{"compound": "TaW2Ti", "space_group": "Pm", "method": "PET-OMAD-S (machine-learned potential)", "G_VRH [GPa]": 58.48, "E_Hill [GPa]": 160.2, "ν_H": 0.370, "v_L (polycrystal) [km/s]": 4.297, "polycrystalline transverse sound velocity [km/s]": 1.952, "Debye temperature (elastic) [K]": 259.3}
{"compound": "PtRh3Cu2Al6", "space_group": "I4mm, No. 107", "method": "r2SCAN+SOC", "density of states N(E) averaged over approximately E_F ± 0.4 eV [states/eV per atom]": 0.310}
{"compound": "Ta4GaSi", "space_group": "I422, No. 97", "system": "on the lattice of Zr4GaSi", "method": "r²SCAN", "remark": "doubtful", "phonon-limited basal-plane resistivity at room temperature [μΩ cm]": 203.6, "c-axis electron-phonon resistivity at room temperature [μΩ cm]": 68.07, "EPC constant λ": 0.929, "conduction-electron mean free path at room temperature [nm]": 1.652}
{"compound": "TiRu2AgAl2", "space_group": "Cmmm", "method": "r²SCAN", "EPC constant λ": 0.340, "conduction-electron mean free path at room temperature [nm]": 7.007}
{"compound": "Sr2AlTaO6", "space_group": "I4/m, No. 87", "method": "HSE06", "remark": "doubtful", "reciprocal of the direction-averaged inverse hole effective mass [mₑ]": 1.106}
{"compound": "Zn2GeSiSb3As", "space_group": "P1, No. 1", "method": "HSE06", "calculated smallest direct gap [eV]": 0.873}
{"compound": "Na3GaP2O8", "space_group": "C2/m, No. 12", "method": "PBEsol", "cell volume per atom [Å³/atom]": 11.1, "experimental value": "Na3GaP2O8 (P-1): volume 12.20 Å³/atom (293 K, diffraction)"}
{"compound": "LiYAuTl", "space_group": "F-43m, No. 216", "method": "LDA", "lowest zone-centre optic mode frequency (negative when imaginary) [cm-1]": 106.8}